Computed values

At the PBE level, MoAl2 (P6/mmm) shows an enthalpy of formation of -0.14 eV/atom. According to PBEsol, tantalum hafnium nitride (TaHfN) (P4/nmm) has a (ρλ)_ab of 8.899 10⁻¹⁶ Ω m², a bulk resistivity × MFP, c direction of 31.45 10⁻¹⁶ Ω m², an isotropic Poisson ratio (VRH) of 0.331, a longitudinal sound speed in the polycrystalline material of 4.796 km/s, a speed of sound (shear waves, polycrystal) of 2.409 km/s and an elastic Debye temperature θ_D of 332.5 K. At the PET-OMAD-S (machine-learned potential) level, ordered Mg₀.₅Zn₀.₅O (P3m1) shows a bulk modulus B of 128 GPa. At the GLLB-SC level, zinc-blende BeS (F-43m) shows a calculated electronic band gap of 4.92 eV. Experiment gives it a band gap of 5.5 eV. According to PBE, intermetallic TaAl (Pm3̄m) has an atomic volume of 16.7 Å3/atom. At the PET-MAD-S 1.6 (machine-learned potential) level, intermetallic NbRu₂ (I4/mmm) (remark: without LO-TO splitting) shows a highest Γ-point phonon frequency of 231 cm⁻¹. According to r2SCAN, TiSi (Fm-3m) has a D(E) averaged from about 0.2 eV below to about 0.2 eV above E_F of 0.242 states/eV per atom, a Fermi velocity averaged over the Fermi surface of 3.708 10⁵ m/s, an orientationally averaged unscreened plasma frequency of 2.128 eV and a directionally averaged resistivity–mean free path product of 42.80 10⁻¹⁶ Ω m². According to r2SCAN, hexagonal Li₃P (+2% isotropic strain within the (112̄0) plane) has an atomic volume of 15.3 Å3/atom. Experimentally, unstrained Li3P (P63/mmc) has a volume of 14.63 Å³/atom (167 K, diffraction). According to GW (G₀W₀@LDA), sodium telluride (Na₂Te) (Fm3̄m) (at 4 GPa) has a calculated electronic band gap of 3.83 eV. At the r2SCAN level, AlB2-type YB2 (P6/mmm) (+1.5% biaxial strain in the (10-10) plane, other dimensions held) shows a D(E) averaged from about 0.2 eV below to about 0.2 eV above E_F of 0.295 states/eV per atom, a Fermi velocity averaged over the Fermi surface of 6.444 10⁵ m/s, a strain energy of 7.249 meV atom⁻¹ and a mean in-plane stress σ_∥ (positive = tensile) of 6.154 GPa. At the PET-OMat-S (machine-learned potential) level, CuAl2 (P-3m1) shows an atomic volume of 14.7 Å3/atom. Experimentally, CuAl2 (I4/mcm) has a volume of 14.96 Å³/atom (diffraction). According to LDA, tantalum molybdenum carbide (TaMoC₂) (P6̄m2) has an enthalpy of formation of -0.26 eV/atom. According to LDA, rock-salt AgCl (Fm3̄m) (at 2 GPa) has an elastic constant C44 of 2.92 GPa and an isotropic Poisson ratio (VRH) of 0.447. When AgCl (Fm-3m) at ambient pressure is measured, the C44 is 6.2 GPa (295 K). When AgCl (cerargyrite, Fm-3m) at ambient pressure is measured, the Poisson's ratio is 0.41. At the PBEsol level, cesium oxide (CsO) (P6₃/mmc) shows an atomic volume of 24.5 Å3/atom. Measurements on CsO (Immm) find a volume of 26.11 Å³/atom (diffraction). According to LDA, intermetallic HfAu₂Al (Fm3̄m) has an enthalpy of formation of -0.58 eV/atom. According to PET-OMat-S (machine-learned potential), B2 CoAl (Pm-3m) has an atomic volume of 11.6 Å3/atom.